Simulation summary

SrPt2InGe (P4/nmm), neutral In vacancy by DFT-r2SCAN => change of the net moment by a vacancy 0.00 μB
CaAgZn intermetallic (C2/m), (001) facet by r2SCAN+rVV10 => surface energy 0.82 J/m2
ε-NbN (P63/mmc) by DFT-r2SCAN => volume 10.7 Å³/atom; vs experiment: NbN (Fm-3m): volume 10.57 Å³/atom (diffraction)
Ho2TaPt9 intermetallic (P4/mmm) by DFT-r2SCAN => shear modulus 95 GPa, Young's modulus 249 GPa
Na2Ti2Si2O9 (Pbcn) by r2SCAN+U => volume 11.0 Å³/atom; vs experiment: volume 11.04 Å³/atom (diffraction)
ordered Pd3As0.0625P0.9375 (Cm) by DFT-r2SCAN => energy of formation -0.50 eV/atom
GaAlO3 (R32) by DFT-r2SCAN => energy of formation -2.68 eV/atom
calcium gallium nitride Ca3GaN3 (P63/m) by DFT-HSE06 => computed least direct gap 2.17 eV
cesium copper gold selenide Cs16Cu15AuSe16 (C2/m) by HSEsol => computed band gap with spin-orbit coupling 2.36 eV, density 4.82 g/cm³, energy above competing phases 29 meV/atom
Mg2CdTeSe2 (P3m1) by r2SCAN+rVV10 => volume 29.1 Å³/atom
B2 CaCd(110) slab (Pm-3m) by DFT-r2SCAN => work function 3.17 eV
Heusler LuCu2In (Fm-3m), without spin polarization by DFT-r2SCAN => volume 17.1 Å³/atom; vs experiment: LuCu2In (Fm-3m): volume 17.24 Å³/atom (diffraction)